Q: What does PET-OMat-S (machine-learned potential) give for Nb substituting for Ti in tetragonal MgTiPt6 intermetallic (P4/mmm) (1 in 4)?
A: The substitution energy is 0.74 eV.

Task: estimate the DFT (LDA) result for a (1 0 0)-oriented surface of orthorhombic Mg2ScSn3 intermetallic (Cmmm) (4.5 Å film).
Answer: theoretical band gap 0.00 eV

Q: What does DFT (PBEsol) give for trigonal Co3CuAu5In6 intermetallic (P31m) (middle pair)?
A: The density of states within about 0.4 eV of the Fermi level is 0.776 states/eV per atom, the spin polarisation near the Fermi level is -39.21 %, the largest spin moment on one atom is 1.031 μB and the interaction energy of the pair (negative for attraction) is -0.087 eV.

Q: What does DFT (r2SCAN) give for orthorhombic AuAgCs2Cl5F (Fmm2)?
A: The volume is 28.2 Å³/atom.

Task: estimate the PBE0 result for a neutral missing Li atom in monoclinic lithium yttrium tungstate (LiYW2O8) (P2/c) (48-atom cell).
Answer: theoretical widest gap near the Fermi level 4.149 eV, net spin moment of the cell 1 μB and largest spin moment on one atom 0.264 μB

Task: estimate the LAK result for cubic ordered KI0.25Cl0.75 (Pm-3m).
Answer: theoretical band gap 5.05 eV

Task: estimate the DFT (LDA) result for neutral antisite Mg on the Zn sublattice in hexagonal ordered Mg0.875Zn0.125 (P-6m2) (48-atom cell) (remark: doubtful).
Answer: density of states within about 0.4 eV of the Fermi level 0.344 states/eV per atom

Task: estimate the DFT (r2SCAN) result for the (010) surface of Na2PtS2 (Immm) (16.5 Å film).
Answer: electron affinity 4.70 eV

Task: estimate the DFT (PBEsol) result for Al substituting for Co in tetragonal TiCoNi2 intermetallic (P4/mmm) (1 in 8).
Answer: substitution energy -0.75 eV

Task: estimate the PET-OMAD-S (machine-learned potential) result for hexagonal InNb4B2P (P-6m2).
Answer: volume 15.1 Å³/atom

Q: What does HISS give for the orthorhombic PdTl2ClBr3(0 1 0) surface (Amm2) (10.1 Å film)?
A: The theoretical band gap is 2.86 eV.

Task: estimate the PET-OMat-S (machine-learned potential) result for Pd substituting for Ru (site 1 of 3) in monoclinic Sc6Ru5Fe intermetallic (C2/m) (1 in 10).
Answer: substitution energy -1.20 eV

Task: estimate the v2-sregTM result for a (1 1 0)-oriented surface of tetragonal MoRh2Al intermetallic (P4/mmm) (6.0 Å film).
Answer: density of states within about 0.2 eV of the Fermi level 0.910 states/eV per atom

Task: estimate the r2SCAN+D3(BJ)-ATM+SOC result for the tetragonal ordered Ba0.5Sr0.25Ca0.25(1 1 0) surface (P4mm) (13.5 Å film).
Answer: work function 2.54 eV

Task: estimate the optB88-vdW result for the (11-20) surface of Na4HgP2 (R-3m) (12.4 Å film) (remark: doubtful: it includes the strain energy of another functional's geometry).
Answer: surface energy 0.50 J/m2

Q: What does DFT (r2SCAN) give for rhombohedral rubidium ytterbium oxide RbYbO2 (R-3m)?
A: The lattice constant a is 3.426 Å and the lattice constant c is 19.42 Å.
As measured, it has a = 3.41, c = 19.24 Å (diffraction).